First-principles data

Mn₄Nb₂O₉ (P3̄c1) | HSE06 | theoretical band gap 3.42 eV
zinc carbodiimide (I4̄2d) | HSE06 | theoretical band gap 4.85 eV; vs expt.: band gap = 4.32 eV (indirect gap)
Cd₅Te₄S (P3m1) | evGW0 | theoretical band gap 1.34 eV
S12A7 (I4̄) | HSE06 | theoretical band gap 2.92 eV
orthorhombic perovskite samarium scandium oxide | HSE06 (remark: 4f levels left out) | theoretical band gap 6.23 eV; vs expt.: SmScO3 (Pnma): band gap = 5.55 eV (film, ellipsometry)
P₂Te₃ (P2₁/c) | HSE06+D3 | theoretical band gap 1.13 eV
CaMg2Ga2N4 (Cm) | HSE06 | theoretical band gap 2.87 eV
Ti₃O₃N₂ (Cmcm) | HSE06+D3 | theoretical band gap 2.78 eV